Calculated properties

formula  space group  case  functional  remark  largest on-site spin moment [Bohr magnetons]  observed
(0001) hexagonal GdCl3 surface  -  d_slab = 6.1 Å  PBEsol  -  6.787  -
FeNi5O6  #12  -  PBE  not the ground state  3.592  -
(11-20) NaCrSe2 surface  #166  d_slab = 5.6 Å  PBEsol  -  2.927  -
ZnCr2O4  #141  -  mBJ  -  2.733  -
SiS2-type BeI2  -  B on the Be site (B_Be), dopant: B, 10%  LDA  -  0.247  -
CoCrS2Br2  -  freestanding sheet  HSE06  -  2.734  -
Zn3SiGe2N6  C2/m  neutral Zn vacancy (site 2 of 2), 36-atom cell  LDA  -  0.000  -
ScBi2FeO6  #146  -  LDA  not the ground state  4.079  -
VF4  -  freestanding sheet  PW91  -  0.963  -
BAs  -  neutral As monovacancy (V_As) in a sheet, 32-atom supercell  r2SCAN  doubtful  0.420  -
HfSnMoS6  -  Ga substituting for Sn in a sheet, 1 in 4  r2SCAN  doubtful  1.711  -
MnTe  #63  -  HSE06  -  4.324  MnTe (NiAs type, P63/mmc): ordered moment 5 μB (for Mn)
ReAg2Cl6  #148  -  r2SCAN  -  2.449  -
w-AlN  -  Ge on the Al site (Ge_Al), (0001)-oriented, in-plane biaxial strain of +2.4%, 1 of 36 sites doped  r2SCAN  -  0.149  -
(100) MgNiF4 surface  #65  d_slab = 9.9 Å  PBEsol  -  1.727  -
O3-KCrS2  -  -  vdW-DF-cx  -  3.105  ordered moment 3.04 μB (powder, for Cr, neutron diffraction)
CrSBr  Pmmn  -  LDA  -  3.139  ordered moment 3.09 μB (orthorhombic FeOCl-type, for Cr, 1.8 K, neutron powder diffraction)
ordered KCl0.6Br0.4  #12  S on the Cl site (S_Cl) (site 2 of 2), dopant: S, 16.7%  PBE  doubtful  0.503  -
YNiO3  Pnma  -  HSE06  -  1.182  YNiO3 (monoclinic distorted perovskite, insulating state, P21/c): ordered moment 0.7 μB (powder, for Ni)
double perovskite Ba2NiWO6  -  -  LDA  -  1.576  ordered moment 2.3 μB (perovskite, for Ni, neutron diffraction)
TiSnS4  P3m1  V substituting for Sn, 1 in 4  PBE0  -  1.230  -
KLiSnN2  P-4m2  In substituting for Sn, 16.7% In  PBEsol  -  0.113  -
Al6PAs2Sb3  P3m1  neutral Sb vacancy (site 2 of 3), 48-atom cell  r2SCAN  -  0.122  -
VSnS4  #10  -  PBE+D3(BJ)  -  0.798  -
NiTiCl6  #146  freestanding sheet, 2-layer slab  PBEsol  -  1.389  -
Cu2FeGeS4  Fmm2  -  PBEsol  -  3.326  Cu2FeGeS4 (I-42m): ordered moment 3.5 μB (for Fe, 4.2 K, powder neutron diffraction)
rhombohedral BiFeO3  #161  -  LDA  -  3.867  ordered moment 3.7 μB (perovskite, for Fe, neutron diffraction)
Sr3CdIrO6  R-3c  -  HSE06  -  0.460  -
CdCl2-type CoCl2  R-3m  sheet, 2 layers  WC  -  2.445  -
H4FeO2Cl2  #12  -  PBE  -  3.568  -
InGaSe2  -  Zn substituting for In in a sheet, 1 in 9  r2SCAN  -  0.097  -
Ga4Al3As7  #8  neutral Ga monovacancy (V_Ga) (site 3 of 4), 42-atom supercell  PBEsol  -  0.098  -